Computed values

In3NO3 (#166) was studied in optB86b-vdW (remark: doubtful: the gap is so narrow that the bands may be crossed or inverted), where its calculated band gap equals 0.1 eV.

Ag2TlInI4 (#10) (fixed Na2TlInI4 cell) was studied in PBEsol, where its calculated band gap equals 1.6 eV.

Experimentally, unstrained MoTe2 (2H hexagonal, P63/mmc) has a band gap of 0.83 eV. Within LDA, 2H-MoTe2 (ε_[1-100] = +1.5%, uniaxial) is found to have a calculated band gap of 0.6 eV.

Within DD-RSH-CAM, NaCd2AlS4 (#121) (fixed AgCd2AlS4 cell) is found to have a calculated band gap of 4.1 eV.

Cu3TaS2Te2 (#35) was studied in DSH, where its calculated band gap equals 2.2 eV.

Within LDA, Mg2Al (#194) is found to have a calculated band gap of 0.0 eV.

In the lab, unstrained HfSe2 (P-3m1) shows a band gap of 1.31 eV (20 K, transmittance and thermoreflectance). Within HSE06+D3(BJ), CdI2-type HfSe2 (ε_[0001] = -1%, uniaxial) is found to have a calculated band gap of 1.1 eV.

titanite-type CaGe2O5 (#15) (ε_[010] = -1%, uniaxial) was studied in PBEsol, where its calculated band gap equals 2.7 eV.